Within SCAN, Pb₃SnSe₂Te₂ (P4mm, tetragonal) is found to have a hole effective mass (harmonic mean over directions) of 0.121 mₑ.

mercury sulfide (HgS) (R3m, rhombohedral) was studied in r2SCAN, where its Hill shear modulus equals 14.53 GPa, its modulus of elasticity (Hill average) equals 40.25 GPa, its C11 equals 79.59 GPa, its C12 equals 51.50 GPa, its C13 equals 43.21 GPa and its C33 equals 89.53 GPa.

Within r2SCAN, yttrium palladium oxide (Y₄PdO₇) (C2/m, monoclinic) is found to have a calculated smallest valence-to-conduction band gap at the same k-point of 1.492 eV.

LiAlC4N4 (P-43m) was studied in HSE06 (remark: without LO-TO splitting), where its top zone-centre optical mode equals 2365 cm-1.

Within evGW0@r2SCAN, Ga₂Al₄As₅P (P3m1, trigonal) is found to have an onset of the high-absorption region (α ≥ 10/μm) of 3.519 eV, an optical reflectivity at a wavelength of 589 nm of 26.27 %, a real refractive index (589 nm) of 3.103, an extinction coefficient k at 589 nm of 0.001, a real refractive index (193 nm) of 2.198 and an extinction coefficient k at 193 nm of 3.101.

Within r2SCAN, AgCO₃ (R3̄c, rhombohedral) (biaxially strained by +2% in the (0001) plane) is found to have a volume of 11.5 Å³/atom.

Cu₂GeTe₃ (Cm, monoclinic) was studied in MACE-MPA-0 (machine-learned potential), where its minimum optical phonon frequency ω_min at the Γ point (imaginary modes negative) equals 39.14 cm-1.

LiCu2InTiSe4 (P-42m) was studied in PET-OMat-S (machine-learned potential), where its enthalpy of formation equals -0.66 eV/atom.

the Ru-Ga compound Ru₇Ga₃ (C2/m, monoclinic) was studied in MACE-MPA-0 (machine-learned potential), where its enthalpy of formation equals 0.01 eV/atom.

C₆F₈O₄ (P1̄, triclinic) (at 4.5 GPa) was studied in rVV10, where its a equals 4.210 Å, its unit-cell parameter c equals 9.085 Å, its calculated density equals 2.686 g/cm3, its average nearest-neighbor distance equals 1.316 Å, its shortest bond length from C to its first coordination sphere equals 1.202 Å and its longest C bond length in the first coordination shell equals 1.474 Å.

the Mo-Mn-Cr-Ni compound Mo₄Mn₅CrNi₂ (C2/m, monoclinic) was studied in PBEsol, where its DOS within ~0.4 eV of E_F equals 1.022 states/eV per atom, its Hill shear modulus equals 140.2 GPa, its modulus of elasticity (Hill average) equals 363.2 GPa, its Hill-averaged Poisson ratio equals 0.295, its longitudinal wave velocity of the polycrystalline aggregate equals 7.111 km s⁻¹ and its polycrystalline shear wave velocity equals 3.832 km s⁻¹.

cobalt iron arsenide (CoFeAs) (F4̄3m, cubic) was studied in PBEsol (remark: doubtful: the cell is unstable against strain in DFT), where its Hill shear modulus equals 62.64 GPa, its modulus of elasticity (Hill average) equals 169.3 GPa, its C11 equals 276.8 GPa, its C12 equals 146.1 GPa, its C44 equals 60.91 GPa and its Hill-averaged Poisson ratio equals 0.351.

LaAgOSe (P4/nmm) was studied in PBEsol, where its volume equals 19.1 Å³/atom.

Within LDA, Ga₃AlPSb₃ (R3m, rhombohedral) (remark: doubtful: it includes the strain energy of another functional's geometry) is found to have an enthalpy of formation of -0.15 eV/atom.

Within DD-PBE0, thallium strontium fluoride (TlSrF₃) (Pm3̄m, cubic) (lattice parameters set to TlYbF₃ values) is found to have an onset of the high-absorption region (α ≥ 10/μm) of 7.281 eV, an optical reflectivity at a wavelength of 589 nm of 6.084 %, a real refractive index (589 nm) of 1.655, an extinction coefficient k at 589 nm of 0.000, a real refractive index (193 nm) of 1.913 and an extinction coefficient k at 193 nm of 0.000.

Within PET-OMat-S+D3(BJ) (machine-learned potential), C₅H₁₃N₃O₃ (P1̄, triclinic) is found to have a volume of 8.9 Å³/atom. In the lab, it shows a volume of 9.02 Å³/atom (120 K, diffraction).

titanium antimonide (Ti₂Sb) (Pnma, orthorhombic) was studied in r2SCAN, where its volume equals 18.8 Å³/atom.

Within HSE06, Mg₂HfGeO₆ (R3, rhombohedral) is found to have an electron effective mass m* of 0.47 mₑ.

Within LDA, hafnium zinc cadmium silicide (Hf₆Zn₄CdSi) (Cmmm, orthorhombic) is found to have a DOS within ~0.4 eV of E_F of 0.726 states/eV per atom.

Within r2SCAN0, barium lead telluride (Ba₂PbTe₃) (P3̄m1, trigonal) is found to have a calculated band gap of 3.14 eV.

silver copper aluminum sulfide (AgCuAl₂S₄) (I4̄2m, tetragonal) (biaxially strained by +1% in the (001) plane) was studied in SCAN, where its hole effective mass (harmonic mean over directions) equals 0.738 mₑ.

Within PBEsol, chromium boride (CrB₃) (R3̄m, rhombohedral) is found to have a C33 of 277.7 GPa, a C44 of 238.2 GPa, a Hill-averaged Poisson ratio of 0.228, a longitudinal wave velocity of the polycrystalline aggregate of 10.55 km s⁻¹, a polycrystalline shear wave velocity of 6.266 km s⁻¹ and a Debye temperature Θ_D from the average sound velocity of 1043 K.

Within r2SCAN, the Cr-Pt-Cu compound CrPt₉Cu₂ (P4/mmm, tetragonal) (remark: doubtful) is found to have a minimum optical phonon frequency ω_min at the Γ point (imaginary modes negative) of 55.33 cm-1.

Within PBEsol, the Ag-Al compound Ag₂Al (Pmmn, orthorhombic) (biaxially strained by -1% in the (001) plane) is found to have a volume of 16.1 Å³/atom.